Simulation summary

[rVV10] Ga4TeSeS2 (P3m1): lattice constant a = 3.841 angstrom, lattice constant c = 15.91 angstrom, density ρ = 4.489 g cm⁻³, ⟨dNN⟩ = 2.479 angstrom, distance from sulfur to the closest atom in its first coordination shell = 2.430 angstrom, distance from sulfur to the furthest atom in its first coordination sphere = 2.434 angstrom
[PBE+D3(BJ)] InB3N3As (Pmm2), at 0.5 GPa: lattice constant a = 2.609 angstrom, lattice parameter b = 6.650 angstrom, lattice constant c = 8.250 angstrom, density ρ = 3.065 g cm⁻³, ⟨dNN⟩ = 1.554 angstrom, distance from indium to the closest atom in its first coordination shell = 2.214 angstrom
[PBEsol] W2MoS6O3 (Cmmm): lattice constant a = 9.109 angstrom, lattice parameter b = 15.78 angstrom, lattice constant c = 3.771 angstrom, density ρ = 4.314 g cm⁻³, ⟨dNN⟩ = 2.113 angstrom, distance from oxygen to the closest atom in its first coordination shell = 1.885 angstrom
[PBEsol] Nd2NiO4 (Fmmm), at 5 GPa: lattice constant a = 5.222 angstrom, lattice parameter b = 5.274 angstrom, lattice constant c = 12.09 angstrom, density ρ = 8.204 g cm⁻³, ⟨dNN⟩ = 2.048 angstrom, distance from neodymium to the closest atom in its first coordination shell = 2.250 angstrom
[PBE+U] Ba2TiVO6 (C2/c): lattice constant a = 9.877 angstrom, lattice parameter b = 5.711 angstrom, lattice constant c = 9.879 angstrom, lattice angle β of the conventional cell = 109.6 deg
[PBE] dwornikite (H2NiSO5), +2% uniaxial strain along [001]: lattice constant a = 6.751 angstrom, lattice parameter b = 7.764 angstrom, lattice constant c = 7.642 angstrom, density ρ = 3.207 g cm⁻³, ⟨dNN⟩ = 1.393 angstrom, distance from sulfur to the closest atom in its first coordination shell = 1.479 angstrom; vs experiment: H2NiSO5 (monoclinic kieserite type (alpha), C2/c): a = 6.829, b = 7.605, c = 7.463 Å (single crystal, 293 K, C2/c setting, single-crystal XRD, on the paper's own axes); unstrained H2NiSO5 (monoclinic, C2/c): density 3.357 g/cm³ (293 K, X-ray density, powder X-ray diffraction)
[r²SCAN] As2Te3, sheet: lattice constant a = 4.019 angstrom, lattice parameter b = 10.29 angstrom, ⟨dNN⟩ = 2.696 angstrom, thickness d from the bottommost to the topmost atom = 6.123 angstrom, distance from arsenic to the closest atom in its first coordination shell = 2.620 angstrom, distance from arsenic to the furthest atom in its first coordination sphere = 2.987 angstrom
[PBE] Al3Ni2 (R-3m): lattice constant a = 2.774 angstrom, lattice constant c = 30.95 angstrom, density ρ = 4.789 g cm⁻³, ⟨dNN⟩ = 2.500 angstrom; vs experiment: Al3Ni2 (P-3m1): density 4.787 g/cm³ (X-ray)